DFT results

At the HISS+SOC level, the (100) surface of Rb2PtTe2 (Immm) (4.0 Å film) shows a computed band gap of 0.81 eV. At the HSE level, a (11-20)-oriented surface of AlB3P2As2 (P3m1, trigonal) (5.1 Å thick) shows a computed band gap of 0.55 eV. According to HSE, a (11-20) film of IrCu3Al6 (about 8 Å thick, with Co for the outermost Al) has a computed band gap of 0.00 eV. According to HSE, a (110)-oriented surface of WFe2Al (P4/mmm, tetragonal) (16.1 Å thick) has a computed band gap of 0.00 eV. According to rSCAN, a (001)-oriented surface of MoSi2-type OsAl2 (8.3 Å thick) has a computed band gap of 0.00 eV. According to HISS+SOC, a 2D sheet of ordered GaSe0.75S0.25 (C2/m, monoclinic) (thickness of 2 layers) has a computed band gap of 2.78 eV. At the HSE level, Ta3TiV6W2 (R3m) shows a computed band gap of 0.00 eV. At the HISS level, a (110)-oriented surface of Sc2Cu2Sn (Cmmm, orthorhombic) (11.8 Å thick) shows a computed band gap of 0.00 eV. According to HSE, MoRu2Co (Pmm2, orthorhombic) has a computed band gap of 0.00 eV. At the GGA-PBEsol level, CoNiPt2 (P-1, triclinic) shows a computed band gap of 0.00 eV. According to r2SCANh, La2H4BrCl (P2/m, monoclinic) has a computed band gap of 3.29 eV. At the HSE level, FeSn4 (P4/mcc, tetragonal) shows a computed band gap of 0.00 eV. According to HSE, wolframite-type NiMoO4 (P2/c) (remark: not the ground state) has a computed band gap of 2.47 eV. As measured, it has a band gap of 1.7 eV (polycrystal, 295 K, optical reflectance edge). At the r²SCAN level, a (110)-oriented surface of Pt (I4/mmm, tetragonal) (16.6 Å thick) shows a computed band gap of 0.00 eV. Measurements on bulk Pt (phase not stated) find a band gap of 0 eV (a metal, no gap). According to SCAN+rVV10, SnSTe (Imma) has a computed band gap of 0.00 eV. At the HSE06+D3(BJ) level, a sheet of ScIBr (P21/m) (1 layer) shows a computed band gap of 0.00 eV.